First-principles data

| crystal | space group | case | method | remark | atomic volume [Å^3/atom] | lab value |
|---|---|---|---|---|---|---|
| ScCu2Ga3 | P6/mmm | - | PBEsol | - | 15.2 | - |
| CrMnO4 | Cmcm | - | r2SCAN | not the ground state | 12.2 | volume 12.84 Å³/atom (298 K, diffraction) |
| Ba2La4FeCo | R3m | 1:1 superlattice | PBEsol | - | 34.0 | - |
| FeCoNi2 | P4/mmm | - | PBEsol | - | 10.6 | - |
| Pd4Si | Cmmm | - | PBEsol | - | 14.9 | - |
| BaEuZn4Si3Ge | Amm2 | 1:1 superlattice | PBEsol | - | 19.0 | - |
| TiSeS | Imma | 1:1 superlattice | r2SCAN | - | 21.1 | - |
| Sc3AsS2 | Immm | - | PBEsol | - | 18.0 | - |
| CoB | Pnma | - | PBEsol | - | 7.5 | volume 7.86 Å³/atom (diffraction) |
| Ba3SrCa4Si4 | Pm | - | PET-OMat-S (machine-learned potential) | - | 32.5 | - |
| Hf3Zr3Ge2N | P-31m | 2:2 superlattice | r2SCAN | - | 20.1 | - |
| InSn | P-6m2 | 1:1 superlattice | PBEsol | - | 26.0 | - |
| ScTiAu2 | Pmm2 | 1 + 1 superlattice | HSEsol | - | 17.6 | - |
| TaCo4Cu | F-43m | - | PBEsol | - | 11.5 | - |
| AlY3C | Pm-3m | - | MACE-MPA-0 (machine-learned potential) | - | 23.0 | - |
| NbAsP | P2/m | 1:1 superlattice | PBEsol | - | 16.7 | - |
| MgCdHg2Se4 | Pmm2 | - | r2SCAN | - | 28.6 | - |
| Ga2VPO8 | P-4 | 1:1 superlattice | HSE06 | - | 17.4 | - |
| Ti4CN | Pmma | 2:2 superlattice | r2SCAN | - | 13.0 | - |
| wolframite-type MnMoO4 | P2/c | - | SevenNet-0 (machine-learned potential) | - | 12.0 | MnMoO4 (C2/m): volume 14.23 Å³/atom (diffraction) |
| FeCoPt6 | R-3m | 2:2 superlattice | r2SCAN | - | 14.6 | - |
| CrFeIrPt | Pmm2 | 1 + 1 superlattice | r2SCAN | not the ground state | 14.1 | - |
| Ta4VWMn2 | P4/mmm | 2:2 superlattice | PBEsol | - | 14.9 | - |
| TaNbN2 | Pbcm | 2:2 superlattice | PET-OMat-S (machine-learned potential) | - | 10.8 | - |
| Cu4InSb | F-43m | - | MACE-MPA-0 (machine-learned potential) | - | 15.7 | - |
| TiWRu6Al4 | Pmma | 2:2 superlattice | r2SCAN | - | 13.8 | - |
| In4HgSeS2 | P2/m | - | PBEsol | - | 23.4 | - |
| W | - | - | EAM (force field) | - | 15.8 | volume 15.85 Å³/atom (diffraction) |
| BeHgSiGeAs4 | P2 | 2:2 superlattice | HSE06 | - | 21.8 | - |
| MgIr2CoC | P4/mmm | - | MACE-MPA-0 (machine-learned potential) | - | 12.6 | - |
| ZnSnAsP | I2_12_12_1 | 1:1 superlattice | r2SCAN | - | 23.9 | - |
| KErO2 | R-3m | - | r2SCAN | - | 15.8 | volume 15.78 Å³/atom (diffraction) |